Simulation summary

According to r2SCAN, CSi₁₁ (space group C2, monoclinic) (remark: doubtful) has a mean electron effective mass of 0.31 electron masses. At the PW91 level, Pt3PdGe2Si2 (space group Pm) shows a density of states within about 0.2 eV of the Fermi level of 0.262 states/eV per atom. According to PBE+U, Mn₃MgO₇ (space group R-3, rhombohedral) has a volume of 11.4 Å³ per atom. According to LDA, Sn₃PO₄F₃ (space group R3, rhombohedral) (-0.5% (0001) biaxial strain) has a hole mass (harmonic mean over directions) of 2.498 m_e, an energy relative to the unstrained cell of 0.119 meV/atom and a mean in-plane stress, positive in tension of -0.218 GPa. According to r2SCAN, Ga3AlAs3Sb (space group Cm) (-1.6% uniaxial strain along [001]) has a longest distance from As to its first shell of neighbours of 2.488 Å and a mean transverse strain of 0.375 %. According to PET-MAD-S 1.6+D3(BJ) (machine-learned potential), Ga₇InTe₃Se₅ (space group P3m1, trigonal) has a formation energy of -0.57 eV per atom. According to PET-MAD-S 1.6 (machine-learned potential), Al₂Rh (space group P4/mmm, tetragonal) has a volume of 16.6 Å³ per atom. According to SevenNet-0+D3(BJ) (machine-learned potential), Al₄Te₂SeS (space group P3m1, trigonal) has a shear modulus (Hill average) of 13.47 GPa, a Young's modulus (Hill average) of 35.64 GPa, an elastic constant C11 of 66.58 GPa, an elastic constant C12 of 29.66 GPa, an elastic constant C13 of 20.43 GPa and an elastic constant C33 of 41.01 GPa. At the MACE-MPA-0 (machine-learned potential) level, MnTaB₄ (space group R3m, rhombohedral) (-1% (0001) biaxial strain) shows an energy relative to the unstrained cell of 3.176 meV/atom and a mean in-plane stress, positive in tension of -5.892 GPa. According to PBE, ZnFe₂LiAs₂ (space group P4mm, tetragonal) has a density of states within about 0.2 eV of the Fermi level of 0.543 states/eV per atom, a shear modulus (Hill average) of 51.20 GPa, a Young's modulus (Hill average) of 130.5 GPa, an elastic constant C11 of 179.7 GPa, an elastic constant C12 of 52.20 GPa and an elastic constant C13 of 56.24 GPa. According to PBE, Ga₂AlP₂As (space group I-4m2, tetragonal) has a bulk modulus of 72 GPa. According to LDA, Y3GaAs4 (space group P3m1) (at 8 GPa) has a volume of 24.6 Å³ per atom. At the r2SCAN level, SrYFe2O5 (space group I4/mmm) shows a net magnetic moment of 0.00 μB per atom. According to LDA, GeBi₃SbS₇ (space group P3m1, trigonal) has a computed band gap of 0.43 eV. According to PBE, PtCuAl4 (space group P4/mmm) (remark: doubtful: the k-mesh, or the interpolation on it, may be too coarse) has a density of states within about 0.2 eV of the Fermi level of 0.360 states/eV per atom. According to HSE03, Mg3As2 (space group Pn-3m) has a computed band gap of 1.26 eV. In the lab, Mg3As2 (cubic, Ia-3) shows a band gap of 2.6 eV. According to r2SCAN, NaGeVO4 (space group Pnma) has a net magnetic moment of 0.00 μB per atom. According to HSE06@PBE, CdCl₂ (cadmium(II) chloride) (space group R-3m, rhombohedral) (shear strain of +1.5% between the [0001] and [1-100] directions) has a computed smallest direct gap of 4.913 eV. Experimentally, unstrained CdCl2 (R-3m) has a band gap of 6.4 eV (single crystal, near-normal-incidence reflectance). According to PBEsol, half-Heusler HfPdSn (space group F-43m) has a lattice constant a of 6.276 Å, a density of 10.84 g/cm³ and a mean distance to the nearest neighbour of 2.718 Å. As measured, it has a = 6.299 Å (diffraction). According to rev-vdW-DF2, β-tin(II) selenide (uniaxial strain ∥ [001]: -0.8%) has an energy relative to the unstrained cell of 0.305 meV/atom and a uniaxial stress, positive in tension of -0.442 GPa. At the HSE06@PBE level, MoW₃S₂Se₆ (space group Pm, monoclinic) (uniaxial strain ∥ [010]: +3%) shows a computed smallest direct gap of 1.650 eV. According to PBE+D3(BJ), WNbS₂Te₂ (space group P3m1, trigonal) has an elastic constant C33 of 67.18 GPa and an elastic constant C44 of 3.16 GPa. At the PBE+D3(BJ) level, WS₂ (tungsten disulphide) (space group P6₃/mmc, hexagonal) shows a lattice constant a of 3.153 Å, a lattice constant c of 12.13 Å, a density of 7.888 g/cm³, a mean distance to the nearest neighbour of 2.408 Å and a shortest distance from W to another atom of 2.408 Å. Experimentally, it has a = 3.154, c = 12.362 Å (tungstenite) and a density of 7.6 g/cm³ (hexagonal, 298 K). According to PBEsol, NbCrMo (space group P3m1) has a density of states within about 0.2 eV of the Fermi level of 0.594 states/eV per atom and a mean Fermi velocity of 6.368 10⁵ m/s. According to r²SCAN+rVV10, Ir₃PtGeSi₃ (space group Pm, monoclinic) has a computed band gap of 0.00 eV. According to LDA, PbGeO2 (space group P4/nmm) (remark: doubtful: it includes the strain energy of another functional's geometry) has a formation energy of -1.30 eV per atom. At the r2SCAN level, Zr₂ThO₆ (space group C2/m, monoclinic) shows a mean electron effective mass of 1.70 electron masses. At the PBE level, SnSi7C8 (space group P3m1) shows a computed smallest direct gap of 2.392 eV. According to revPBE, Sn₂CdMgO₆ (space group R3, rhombohedral) (+3% (0001) biaxial strain) has a computed band gap of 1.34 eV. At the LAK level, GaAl₇N₈ (space group P3m1, trigonal) shows a mean electron effective mass of 0.35 electron masses. According to PBEsol, Zn₂CdMgSe₄ (space group P3m1, trigonal) has a mean electron effective mass of 0.10 electron masses. At the PBE level, ZnSiN₂ (zinc silicon nitride) (space group P3m1, trigonal) (+0.75% (0001) biaxial strain) shows a lattice constant a of 3.096 Å, a lattice constant c of 5.255 Å, a density of 4.626 g/cm³, a mean distance to the nearest neighbour of 1.797 Å, a shortest distance from Zn to its first shell of neighbours of 1.963 Å and a longest distance from Zn to its first shell of neighbours of 2.128 Å.